Simulation summary

Within PET-OMat-S (machine-learned potential), TaRh (space group P4/nmm) is found to have an average volume per atom of 16.3 Å³/atom.
Within DFT (LDA), SrTl2P2 (space group P6_3/mmc) is found to have an average volume per atom of 26.1 Å³/atom.
AuBiO2 (space group P2_1/m) was studied in OFR2, where its average volume per atom equals 17.2 Å³/atom.
Mg2Cd4TeSSe4 (space group C2/m) was studied in PET-MAD-S 1.6 (machine-learned potential), where its average volume per atom equals 22.6 Å³/atom.
TaRuIrCo (space group Pmmm) was studied in SCAN+rVV10, where its average volume per atom equals 13.4 Å³/atom.
Al5As2Sb3 (space group I-4m2) was studied in PET-OMAD-S (machine-learned potential), where its average volume per atom equals 26.5 Å³/atom.
Pb5SSe2Te2 (space group R3m) was studied in DFT-HSE06, where its average volume per atom equals 30.8 Å³/atom.
Within LC-ωPBE, Ba4Ge3O10 (space group I4/mmm) ([110] axis strained uniaxially by -0.75%) is found to have an average volume per atom of 12.8 Å³/atom.
Within HSE06+D3(BJ), HfTeHBr (space group R3m) is found to have an average volume per atom of 19.5 Å³/atom.
Within vdW-DF3-opt2, rhombohedral perovskite lanthanum aluminium oxide is found to have an average volume per atom of 11.0 Å³/atom. Experiment gives it a volume of 10.85 Å³/atom (diffraction).
Y6WO12 (space group R-3) was studied in PET-OMAD-S (machine-learned potential), where its average volume per atom equals 13.3 Å³/atom. Measurements on Y6WO12 (R-3) find a volume of 13.48 Å³/atom (diffraction).
Within DFT (LDA), RhTe5 (space group Cmmm) (at p = 1.5 GPa) is found to have an average volume per atom of 27.2 Å³/atom.
Within optPBE-vdW, cesium hexafluoroaurate(V) (CsAuF6) (space group R-3m) is found to have an average volume per atom of 18.7 Å³/atom.
Al2AsSb (space group P3m1) (-1.2% (10-10) biaxial strain) was studied in DFT (LDA), where its average volume per atom equals 24.9 Å³/atom.
Within PET-OMat-S (machine-learned potential), NbZnCu4 (space group F-43m) is found to have an average volume per atom of 13.4 Å³/atom.
MgYZn2Ga (space group I-4m2) was studied in MACE-MPA-0 (machine-learned potential), where its average volume per atom equals 19.7 Å³/atom.